Calculated properties

We ran r2SCAN+rVV10 on CaO (P63/mmc) and found that its volume is 16 Å³/atom. In experiments on CaO (Fm-3m), the volume is 13.97 Å³/atom (293 K, diffraction).
We ran r²SCAN on the (100) facet of ZnSb₂O₄ (P4₂/mbc) and found that its surface energy is 0.4 J/m2.
We ran phonons alone in PBEsol, at 300 K on BaZr₄Te₈ (R-3m) and found that its mean free path of electrons at 300 K is 3.1 nm.
When the (110) facet of Li₂SrAg₂ (P4/mmm) is calculated with GGA-PBEsol, the work function is 3.0 eV.
We ran r²SCAN on Lu2WO6 (P2/c) and found that its lattice thermal conductivity in its best direction at 300 K by the Boltzmann equation in r2SCAN is 5.72 W/(m K).
When Fe₄Ni₅Zn (P4/mmm) is calculated with r²SCAN, the shear modulus is 82 GPa and the Young's modulus is 215 GPa.
We ran r2SCAN+U on RbNiAsO₄ (R-3) and found that its density is 4.35 g/cm³ and its energy above competing phases is -41 meV/atom.
When α-Ga₄GeO₈ is calculated with HSE, the theoretical band gap is 4.2 eV.
When ZnSb₂F₈ (C2/m) is calculated with r2SCAN+rVV10, the formation energy is -2.5 eV/atom.
When SrZnAsF (P4/nmm) is calculated with r2SCAN+rVV10, the shear modulus is 37 GPa and the Young's modulus is 92 GPa.
We ran Boltzmann equation in r2SCAN, with Pb's mass set to 91.2 on PbGe₂O₆ (P-31m) (temperature: 300, mass of: Pb, mass: 91.2) and found that its share of the lattice thermal conductivity that is tunnelling between modes at 300 K by the Boltzmann equation in r2SCAN, with one element's mass changed is 1.93 %, its share of the heat-carrying phonons' scattering that is by four-phonon collisions at 300 K by the Boltzmann equation in r2SCAN, with one element's mass changed is 2.3 %, its free path beyond which half of the heat is carried at 300 K by the Boltzmann equation in r2SCAN, with one element's mass changed is 70.3 nm, its lattice thermal conductivity along a at 300 K by the Boltzmann equation in r2SCAN, with one element's mass changed is 22.55 W/(m K), its lattice thermal conductivity along b at 300 K by the Boltzmann equation in r2SCAN, with one element's mass changed is 22.55 W/(m K) and its lattice thermal conductivity along c at 300 K by the Boltzmann equation in r2SCAN, with one element's mass changed is 18.83 W/(m K).
When 1T-PtSe₂ (P-3m1) is calculated with Boltzmann equation in r2SCAN+rVV10 (remark: relaxed again to a c axis 11% longer than its try's), the share of the lattice thermal conductivity that is tunnelling between modes at 300 K by the Boltzmann equation in r2SCAN is 0.00 % and the mean width of the phonons, as a share of their frequency, at 300 K by the Boltzmann equation in r2SCAN is 0.30 %.
We ran Ziman's formula (on r2SCAN's electron-phonon coupling, with PBEsol's spin-orbit correction) on HfB₁₂ (Fm-3m) and found that its rise of the phonon-limited resistivity with temperature at 300 K in r2SCAN, with any correction for spin-orbit coupling is 0.372 % per K.
When KFe₂As₂ (I4/mmm) is calculated with r2SCAN+DMFT at 600 K with no U on the anions and a fixed double counting, paramagnetic, from the conductivity under 0.5 eV (remark: as a metal, which may be false), the plasma energy of the conductivity under 0.5 eV by DMFT is 2.40 eV.
We ran Boltzmann equation in r2SCAN+U, with La's mass set to 45 on LaFe3(BO3)4 (R32) (temperature: 600, mass of: La, mass: 45.0) and found that its mean width of the phonons, as a share of their frequency, at 600 K by the Boltzmann equation in r2SCAN+U, with one element's mass changed is 4.23 %, its share of the lattice thermal conductivity that is tunnelling between modes at 600 K by the Boltzmann equation in r2SCAN+U, with one element's mass changed is 34.98 %, its share of the heat-carrying phonons' scattering that is by four-phonon collisions at 600 K by the Boltzmann equation in r2SCAN+U, with one element's mass changed is 26.2 % and its free path beyond which half of the heat is carried at 600 K by the Boltzmann equation in r2SCAN+U, with one element's mass changed is 3.9 nm.
We ran AMSET (on HSE06's bands) on BeZnSi₂P₄ (I-4) and found that its mobility of electrons in the photodiode is 821.7 cm²/(V s) and its mobility of holes in the photodiode is 421.1 cm²/(V s).